Calculated properties

formula, symmetry, system, functional, remark, result, measured
trigonal Cr5FeSe3Te3, "P3m1, #156", (0001)-plane biaxial strain: -1.5%, PBEsol, -, lattice parameter a 3.780 Å; cell length c 17.57 Å; volumetric mass density 7.145 g/cm^3; average nearest-neighbor distance 2.594 Å; minimum first-shell distance around Se 2.471 Å; maximum first-shell bond length around selenium 2.610 Å, -
hexagonal MoRu6Ti, "P-6m2, #187", (11-20)-plane biaxial strain: +0.8%, PBEsol, -, D(E) averaged from about 0.2 eV below to about 0.2 eV above E_F 1.277 states/eV per atom; strain energy per atom 2.348 meV per atom; mean biaxial stress (tension positive) 3.721 GPa, -
Co2Fe2Ni, I4mm, -, PBE, -, cell volume per atom 11.3 Å3/atom, -
Al2O3, P3121, -, LDA, -, cell volume per atom 11.9 Å3/atom, Al2O3 (R-3c): volume = 8.47 Å³/atom (diffraction)
zinc-blende GaBi, F-43m, -, r2SCAN+D4, -, D(E) averaged from about 0.2 eV below to about 0.2 eV above E_F 0.059 states/eV per atom; Voigt–Reuss–Hill shear modulus 23.35 GPa; Young's modulus (Voigt–Reuss–Hill average) 59.53 GPa; C11 65.57 GPa; C12 33.22 GPa; C44 29.87 GPa, -
Ge2BiSbTe5, R3m, at 3 GPa, rev-vdW-DF2, -, lattice parameter a 4.171 Å; cell length c 52.03 Å; volumetric mass density 7.079 g/cm^3; average nearest-neighbor distance 2.942 Å, -
hexagonal F5P, "P63/mmc, #194", [1-100]–[0001] shear strain: +4.5%, PBEsol+D3(BJ), doubtful, harmonic mean of the directional hole effective masses 7.493 m0, -
hexagonal NbS2Se2W, "P-6m2, #187", "ε_[11-20] = +1.5%, uniaxial", PBE+D3(BJ), -, cell length c 12.37 Å; volumetric mass density 7.145 g/cm^3; average nearest-neighbor distance 2.495 Å; minimum first-shell distance around Nb 2.562 Å; maximum first-shell bond length around niobium 2.572 Å; mean transverse normal strain -0.316 %, -
LaB3O6, C2, -, PBE, -, harmonic mean of the directional hole effective masses 3.331 m0, -
ITl, -, 2D sheet, PBEsol, without LO-TO splitting, ω_max(Γ) 89 1/cm, -
hexagonal IN2ScV2, "P-6m2, #187", -, SCAN, -, cell volume per atom 13.9 Å3/atom, -
monoclinic C4NbTa2Ti, "C2/m, #12", "ε_[100] = +2%, uniaxial", LDA (VWN), -, D(E) averaged from about 0.2 eV below to about 0.2 eV above E_F 0.331 states/eV per atom, -
orthorhombic AuClCuI, "Pmm2, #25", -, LDA+U, doubtful: so small a gap may close between the k-points, calculated E_g 0.05 eV, -
TiTaNbC3, I4mm, -, CHGNet 0.3.0 (machine-learned potential), -, cell volume per atom 11.0 Å3/atom, -
monoclinic Co2Cu2Ni3, "Cm, #8", "ε_[001] = +1.6%, uniaxial", PBEsol, -, calculated E_g 0.00 eV, -
Ga5P4As, R3m, +3% shear strain between [0001] and [1-100], PBEsol, -, calculated minimum direct band gap 1.246 eV, "GaP0.8As0.2 (alloy, F-43m): smallest direct gap = 2.44 eV (polycrystal, 1e+17 carriers per cm³, 300 K, electroreflectance)"
Hf2Ti3O10, R-3m, -, SevenNet-l3i5 (machine-learned potential), without LO-TO splitting, ω_max(Γ) 649 1/cm, -
tetragonal CdKSb, "P4/nmm, #129", (001)-plane biaxial strain: +2%, PBE0, -, calculated E_g 0.00 eV, -
hexagonal Se3W, "P6/mmm, #191", -, r2SCAN, -, cell volume per atom 32.2 Å3/atom, -
rhombohedral Sb, R-3m, -, PW91, -, cell volume per atom 32.1 Å3/atom, volume = 30.20 Å³/atom (diffraction)
orthorhombic CuLiO, "Cmme, #67", -, LDA, -, CBM effective mass 0.53 m0, -
monoclinic B2Co2FeNi, "Cm, #8", (010)-plane biaxial strain: +2%, PBEsol, -, maximum first-shell bond length around boron 2.165 Å; out-of-plane strain ε_⊥ for the (010) orientation -2.085 %, -
AuNiSeTe, R3m, at 12 GPa, PW91, -, mean Fermi speed 5.980 10⁵ m/s, -
hexagonal AlCMoTi, "P-6m2, #187", -, PET-OMAD-S (machine-learned potential), -, cell volume per atom 13.2 Å3/atom, -
tetragonal ordered Mg0.5Cd0.25Zn0.25S, "P4mm, #99", -, r2SCAN, doubtful: it includes the strain energy of another functional's geometry, formation energy from the elements -1.18 eV atom⁻¹, -
trigonal AgBr4In, "P3m1, #156", -, optB88-vdW, -, calculated E_g 0.00 eV, -
cubic CaO3W, "Pm-3m, #221", -, AM05, -, calculated E_g 0.00 eV, -
rhombohedral C2MoTiV, "R3m, #160", -, PET-OMAD-S (machine-learned potential), -, lowest ω_opt(Γ) (< 0 if imaginary) 135.1 1/cm, -
monoclinic CaMnTe2, "C2/m, #12", "ε_[010] = -2.25%, uniaxial", PBE, -, magnetic moment per atom 0.00 μB/atom, -
rock-salt RbH, Fm-3m, +1.5% biaxial strain in the (001) plane, PBEsol, -, lowest ω_opt(Γ) (< 0 if imaginary) 394.8 1/cm, -
L10 GaMn, "P4/mmm, #123", (001)-plane biaxial strain: +1.5%, PBEsol, -, cell volume per atom 13.0 Å3/atom, -
orthorhombic Cl4N4SnTi3, "Cmm2, #35", -, vdW-DF-cx, -, cell volume per atom 17.5 Å3/atom, -